{"formula": "K₂MgH₃F", "sg": "Immm", "xc": "r2SCAN", "harmonic average of the effective mass of holes over crystal directions [m_e]": 1.743}
{"formula": "BaSr₂CaO₄", "sg": "Cmmm", "case": "-0.8% (001) biaxial strain", "xc": "r2SCAN", "static k value": 20}
{"formula": "Ba₃Sc₄O₉", "sg": "R3̄", "case": "+4.5% (112̄0) biaxial strain", "xc": "HSE06", "calculated lowest direct band-gap energy E_dir [eV]": 4.837}
{"formula": "KInO2", "sg": "P-3m1", "xc": "PBEsol", "G_VRH [GPa]": 44.25, "Young's modulus (Voigt–Reuss–Hill average) [GPa]": 114.4, "elastic stiffness c11 [GPa]": 187.6, "elastic stiffness c12 [GPa]": 68.50, "elastic stiffness c13 [GPa]": 27.90}
{"formula": "MgZrN₂", "sg": "R3̄m", "case": "at a pressure of 15 GPa", "xc": "rSCAN", "calculated band-gap energy [eV]": 1.3}
{"formula": "Ag₂HgGeSe₂Te₂", "sg": "Fmm2", "case": "uniaxially strained by +3% along [100]", "xc": "LDA", "mean atomic volume [Å³ per atom]": 28}
{"formula": "YBiCu₂O₄", "sg": "P3̄m1", "case": "1/1 superlattice", "xc": "r2SCAN", "enthalpy of formation [eV per atom]": -1.8}
{"formula": "CrNi₂PtN", "sg": "P4/mmm", "xc": "HSE06", "remark": "doubtful", "mean atomic volume [Å³ per atom]": 12}
{"formula": "BaCa₂MgSi₂O₈", "sg": "P3̄", "xc": "BLYP", "enthalpy of formation [eV per atom]": -3.1}
{"formula": "Cd₂HgZnS₄", "sg": "R3m", "xc": "PBEsol", "remark": "doubtful", "static k value": 12}
{"formula": "Pt₂AgS₃", "sg": "P3̄m1", "xc": "HSE06", "calculated band-gap energy [eV]": 1.0}
{"formula": "ScInCdAl", "sg": "Pmmm", "xc": "PET-MAD-S 1.6 (machine-learned potential)", "remark": "without LO-TO splitting", "highest Γ-point phonon frequency [cm⁻¹]": 258}
{"formula": "BaTiN₂", "sg": "I4̄2d", "xc": "M05-2X", "calculated lowest direct band-gap energy E_dir [eV]": 5.345}
{"formula": "PbCdSe₂", "sg": "R3m", "xc": "SCAN", "harmonic average of the effective mass of holes over crystal directions [m_e]": 0.701}
{"formula": "ZrCu₅P", "sg": "P4/mmm", "xc": "PET-MAD-S 1.6 (machine-learned potential)", "wavenumber of the lowest-lying optical phonon at the Brillouin zone centre (negative if imaginary) [cm⁻¹]": -52.61}
{"formula": "Hg3SnS2Te2", "sg": "P3m1", "case": "at 6 GPa", "xc": "vdW-DF3-opt2", "electronic density of states near the Fermi level (within about 0.2 eV) [states/eV per atom]": 0.223}
{"formula": "MoAs₂", "sg": "C2/m", "case": "-1.6% (001) biaxial strain", "experiment": "unstrained MoAs2 (C2): volume 16.77 Å³/atom (diffraction)", "xc": "HISS", "mean atomic volume [Å³ per atom]": 16}
{"formula": "YTiB₄", "sg": "Immm", "xc": "mBEEF", "mean atomic volume [Å³ per atom]": 10}
{"formula": "Zr₃NbN₂", "sg": "Amm2", "xc": "WC", "remark": "doubtful: it includes the strain energy of another functional's geometry", "enthalpy of formation [eV per atom]": -1.3}
{"formula": "SnCdSeTe", "sg": "P4mm", "xc": "r2SCAN", "remark": "without LO-TO splitting", "highest Γ-point phonon frequency [cm⁻¹]": 140}
{"formula": "Rb₂Sc₂F₄BrCl₃", "sg": "I4mm", "xc": "HSE06", "calculated band-gap energy [eV]": 5.6}
{"formula": "Fr₆Se₂IBr", "sg": "P6̄m2", "xc": "HSE06", "calculated band-gap energy [eV]": 2.1}
{"formula": "Cu₂InAlS₃Se", "sg": "P1", "xc": "LDA", "calculated band-gap energy [eV]": 0.7}
{"formula": "Hf₆MoWCo₄", "sg": "I4/mmm", "xc": "PBEsol", "mean atomic volume [Å³ per atom]": 16}